DFT results

Crystal, Space group, Case, Functional, Result, experiment
La4Sb3S, P2/c, (111) surface, DFT-r2SCAN, E_vac − EF 3.28 eV, -
AgP15, P-1, (001) surface, r2SCAN+rVV10, γ_surf 0.21 J/m2, -
GdNi9In2, P4/mbm, (110) surface, DFT-r2SCAN, γ_surf 1.82 J/m2, -
cooperite (PtS), -, -, DFT-r2SCAN, net magnetic moment μ 0.00 μB per atom, -
tetragonal ordered Mg₀.₂₅Zn₀.₇₅Te, I-42m, -, HSEsol, computed minimum direct band gap 2.38 eV; computed E_gap with SO coupling 2.07 eV; D_calc 5.20 g/cm^3; formation energy with respect to competing phases 12 meV/atom, "Mg0.25Zn0.75Te (alloy, F-43m): band gap = 2.4 eV (UV-vis-NIR transmittance)"
La3BiS6, P21/m, -, DFT-r2SCAN, computed energy gap 1.42 eV, -
ZrTa3C4, I4/mmm, -, DFT-r2SCAN, ΔHf -0.77 eV atom⁻¹, -
monoclinic NiC₆ON₂H₄Cl₂, P2/c, -, r2SCAN+rVV10, D_calc 2.27 g/cm^3; formation energy with respect to competing phases 385 meV/atom; atomisation energy per atom 4.87 eV atom⁻¹, -
triclinic Gd₂NBr₃, P-1, -, DFT-HSE06, computed minimum direct band gap 4.28 eV, -
W5Si3, I4/mcm, -, DFT-r2SCAN, ΔHf -0.15 eV atom⁻¹, formation enthalpy = -170 kJ/mol
triclinic Zr₇O₁₁N₂, P1, (-1 1 2) surface, DFT-r2SCAN, γ_surf 1.16 J/m2, -
BaPtAs2, Cmcm, "(010) surface, slab: large", DFT-r2SCAN, sulfur adsorption energy calculated with the r²SCAN functional -0.30 eV, -
tetragonal InBi, P4/nmm, (1 0 1) surface, r2SCAN+rVV10, γ_surf 0.50 J/m2, -
cubic ordered Mg₀.₂₅Cd₀.₇₅S, P-43m, -, G0W0 with spin-orbit coupling, computed energy gap 3.10 eV, -
monoclinic Ca₂IrSn₂, C2/m, -, DFT-r2SCAN, net magnetic moment μ 0.00 μB per atom, -
orthorhombic RaTm₂O₄, Cmcm, -, DFT-r2SCAN, D_calc 9.52 g/cm^3; formation energy with respect to competing phases 85 meV/atom, -